DFT results

Co2Ni3Cu in P-3m1, (0001) surface, 12.1 Å film; EAM (force field); surface energy: 1.69 J/m2
Sr5Ca2 in C2/c, (0 0 1)-oriented surface, 5.3 Å thick film; r2SCAN (remark: doubtful: it includes the strain energy of another functional's geometry); surface energy: 0.48 J/m2
Rb2RhCo2S4 in Fmmm; PBEsol+SOC; largest spin moment on one atom: 1.073 μB; largest orbital moment on one atom, in size: 0.107 μB
Sc2PdAg in P4/mmm, (1 1 0)-oriented surface, 9.4 Å thick film; HSE06; calculated band gap: 0.00 eV
beta-Ti3Au in Pm-3n, Ni substituting for Ti, 1 in 24; rMS-RPBEl (remark: doubtful: it includes the strain energy of another functional's geometry); substitution energy: 0.37 eV
Nb3Si5C8 in P3m1; r2SCAN; lattice constant a: 3.182 Å; lattice constant c: 21.60 Å
BaWN3 in P1, O substituting for N (site 5 of 6), 1 in 18; r2SCAN; lattice constant a: 3.813 Å; lattice constant b: 6.504 Å; lattice constant c: 6.683 Å; mean distance from the doped site to its nearest neighbour: 2.018 Å; change in volume per atom: -0.012 %
Y6Rh5Ga in Immm; MACE-MPA-0 (machine-learned potential); bulk modulus: 95 GPa
CaIn2Bi2 in P63/mmc, (10-10)-oriented surface, 8.0 Å thick film; HISS; work function: 4.03 eV
CsHgBrI2 in P21/m, (001) surface, 8.2 Å film; HISS; electron affinity: 3.01 eV
Ba4Ru3O10 in Cmce, P substituting for O (site 1 of 4), 1 in 20; r2SCAN; lattice constant a: 5.887 Å; lattice constant b: 13.32 Å; lattice constant c: 13.39 Å; mean distance from the doped site to its 2 nearest neighbours: 2.079 Å; change in volume per atom: 4.501 %
Ba6Sn3Al2In in Cm; vdW-DF (remark: doubtful: it includes the strain energy of another functional's geometry); energy of mixing from Ba2SnAl and Ba2SnIn in the R3m structure: 0.907 meV/atom
Ca2Y4Au4ZnAgIn6 in Imm2; r2SCAN; bulk modulus: 75 GPa
Ti2Fe in I4/mmm, (100) surface, 8.9 Å film; r2SCAN (remark: doubtful); magnetic moment: 0.56 μB/atom
indium gallium zinc oxide in R3m, Ir_Ga center, 1 out of 4; PBEsol; net spin moment of the cell: 2.031 μB
Pd2ZnIn2 in P4/mbm; PBEsol; calculated band gap: 0.00 eV
Ba3In2O4S2 in I4/mmm, (101) surface, 12.7 Å film; optPBE-vdW; electron affinity: 4.38 eV
MgCd5Te6 in P-4m2; DD-r2SCANH; calculated widest gap near the Fermi level: 2.059 eV; calculated gap between filled and empty levels: 2.059 eV
Y3IrCuNiAl3 in P-6; SCAN (remark: doubtful: it includes the strain energy of another functional's geometry); energy of mixing from Y3IrNi2Al3 and Y3IrCu2Al3 in the P-62m structure: -6.109 meV/atom
SnSO in Imma; LDA (remark: doubtful: it includes the strain energy of another functional's geometry); energy of mixing from SnS2 and SnO2 in the Fd-3m structure: 17.52 meV/atom
TaMoReSe6 in Cm; HSE06+D3; volume: 20.6 Å³/atom
purple gold (AuAl2), Pb_Al center, 1 out of 16; r2SCAN; density of states within about 0.4 eV of the Fermi level: 0.268 states/eV per atom
U2O2Cl5 in Cmmm; PBEsol; lattice constant a: 8.301 Å; lattice constant b: 13.67 Å; lattice constant c: 4.095 Å; density: 4.898 g/cm³; mean distance to the nearest neighbour: 2.416 Å; mean distance from U to its 2 nearest neighbours: 2.048 Å [expt.: a = 8.431, b = 13.663, c = 4.106 Å (X-ray diffraction, on the paper's own axes)]
U4Re7Si6 in Im-3m; PBEsol; density of states within about 0.4 eV of the Fermi level: 0.879 states/eV per atom
Zr3GaN in Cmcm, (1 1 0)-oriented surface, 6.4 Å thick film; LDA (remark: doubtful: it includes the strain energy of another functional's geometry); surface energy: 2.32 J/m2
BaScB2O6 in R-3; r2SCAN+D3(BJ)+SOC; density of states within about 0.4 eV of the Fermi level: 0.441 states/eV per atom
ordered AgAlS1.5Te0.5 in C2; evGW0@r2SCAN; calculated band gap: 2.90 eV
TiCo8 in C2/m; r2SCAN (remark: doubtful); density of states within about 0.4 eV of the Fermi level: 0.784 states/eV per atom; spin polarisation near the Fermi level: -66.00 %; largest spin moment on one atom: 1.740 μB
Fe2Ir3Zn in P4/mmm, (110) surface, 7.6 Å film; PBEsol; mean distance to the nearest neighbour: 2.527 Å; distance between the film's outermost nuclei: 6.142 Å; shortest distance between two atoms: 2.463 Å
Cd3SeTe2 in P2; optB88-vdW; calculated widest gap near the Fermi level: 0.378 eV; calculated gap between filled and empty levels: 0.378 eV
scheelite-type scandium orthovanadate; DD-r2SCANH; calculated widest gap near the Fermi level: 4.383 eV; calculated gap between filled and empty levels: 4.383 eV [expt.: ScVO4 (I41/amd): optical gap 3.49 eV (77 K, lowest band of the luminescence excitation spectrum)]
Hf3S3Se2Te in P3m1, Bi_Te center, 1 out of 4; rVV10; substitution energy: 1.28 eV